ordered Mg₀.₂₅Zn₀.₇₅O (#11), neutral zinc monovacancy (site 1 of 3), relative to the pure elements, supercell of 32 atoms | r²SCAN-L (remark: doubtful: it includes the strain energy of another functional's geometry) | defect formation energy: 4.3 eV
MoCaBa₂O₆ (#12) | DFT-r2SCAN | energy of formation: -3.0 eV per atom
Ga₂Pt₂ScCa (#164), hafnium substituting for scandium, substitution level 1/6 | r²SCAN+SOC (remark: doubtful: it includes the strain energy of another functional's geometry) | substitution energy: 0.3 eV
CrB-type NbB (Cmcm), Ga substituting for B, 1 in 14 | r²SCAN+SOC (remark: doubtful: it includes the strain energy of another functional's geometry) | substitution energy: 2.4 eV
Ba₄N₂F (#166), oxygen substituting for nitrogen, substitution level 1/8 | r²SCAN+rVV10 (remark: doubtful: it includes the strain energy of another functional's geometry) | substitution energy: -3.6 eV
Al₄Cu₂AsPSe₄ (#21) | DFT-r2SCAN | volume: 22 Å³ per atom
CrMg₃N₄ (#31), oxygen substituting for nitrogen (site 2 of 3), substitution level 1/16 | DFT (LDA) | net spin moment of the cell: 0.999 μB | largest spin moment on one atom: 0.748 μB
Ag2Cu3Al, (001) film, about 13 Å thick (on the ordered crystal's own axes), with Pt for the outermost Ag | WC | calculated band gap: 0.0 eV
Ta5NbW (Cm) | DFT-r2SCAN | density of states within about 0.4 eV of the Fermi level: 1.103 states/eV per atom | energy of mixing from Ta6W and Nb6W in the C2/m structure: -5.909 meV/atom
Zr2PtAu3 (P4mm) | WC | density of states within about 0.4 eV of the Fermi level: 0.411 states/eV per atom
ordered W₀.₂Mo₀.₈Se₂ (#8) | r²SCAN+D3(BJ) | lattice constant a: 13.14 Å | lattice constant b: 3.303 Å | lattice constant c: 14.85 Å
Rb₂H₂SeO₂Cl₄ (#36), sulfur substituting for oxygen (3-fold site), substitution level 1/8 | r²SCANh | calculated widest gap near the Fermi level: 3.339 eV | calculated gap between filled and empty levels: 3.339 eV
paramontroseite VO2 (Pnma), (100) surface, 9.3 Å film | DFT-PBEsol | surface energy: 0.5 J/m²
YCoAl5 (P4/mmm), Ge substituting for Al (12-fold site), 1 in 20 | TM (remark: doubtful: the k-mesh, or the interpolation on it, may be too coarse) | density of states within about 0.4 eV of the Fermi level: 0.340 states/eV per atom
Ga₂Fe₂S₅ (#164), sheet, 2-layer stack | DFT-r2SCAN (remark: not the ground state) | electron affinity: 3.9 eV
Cu₄YP₂ (#136), neutral copper-on-yttrium antisite defect, relative to the pure elements, supercell of 28 atoms | DFT-PBEsol | defect formation energy: 4.3 eV
HfZrNb4Mo2B8 (P2/m) | DFT-r2SCAN | energy of formation: -0.6 eV per atom
Fe₄ScP₂ (#136) | DFT-HSE06 (remark: doubtful: it includes the strain energy of another functional's geometry) | energy of formation: -0.4 eV per atom
InCuLu(101̄0) slab (#189), 6.3 Å thin film | DFT-HSE06 | calculated band gap: 0.0 eV
zinc indium sulfide (ZnIn₂S₄) (#160), sheet, thickness 1 layer | HSE12 | calculated band gap: 0.3 eV [expt.: ZnIn2S4 (hexagonal layered, P63mc): optical gap 2.98 eV (few layers, 2 layers, optical absorption)]
Mo₄Ti₂W₂Se₁₅S (#1) | DFT-r2SCAN | density of states within about 0.4 eV of the Fermi level: 0.325 states/eV per atom
PdMg₄Ba (#51), neutral magnesium-on-palladium antisite defect, relative to the pure elements, supercell of 24 atoms | DFT-PBEsol | defect formation energy: 2.1 eV
SnMgLi₂Se₄ (#7) | DFT (LDA) (remark: doubtful: it includes the strain energy of another functional's geometry) | energy of formation: -0.9 eV per atom
Cd₂P₃I(010) slab (#15), 9.3 Å thin film | optB86b-vdW (remark: doubtful: it includes the strain energy of another functional's geometry) | surface energy: 0.9 J/m²
AlZn₂AgSc₄ (#166) | PET-MAD-S 1.6 (machine-learned potential) | volume: 19 Å³ per atom
ordered Mg₀.₅Hg₀.₅Se (#1), antimony substituting for mercury (site 1 of 2), substitution level 1/8 | BLYP | calculated widest gap near the Fermi level: 0.805 eV | calculated gap between filled and empty levels: 0.000 eV
Ga₄Co₂Zr₃(110) slab (#12), 14.9 Å thin film | r²SCAN+rVV10 | work function: 4.1 eV
HfGeSiN₄ (#8) | r²SCANh | calculated widest gap near the Fermi level: 3.092 eV | calculated gap between filled and empty levels: 3.092 eV
Au₄PtSc₅(110) slab (#123), 9.4 Å thin film | DFT-PBEsol (remark: doubtful) | density of states within about 0.2 eV of the Fermi level: 0.838 states/eV per atom
PbCGe₂Si₆ (#8) | PET-MAD-S 1.6 (machine-learned potential) | volume: 20 Å³ per atom
Al₂CuTi₃(001) slab (#10), 20.5 Å thin film | DFT-PBEsol | work function: 4.3 eV
AuPdSc₂ (#123), lutetium substituting for scandium, substitution level 1/16 | r²SCAN+SOC | density of states within about 0.4 eV of the Fermi level: 0.663 states/eV per atom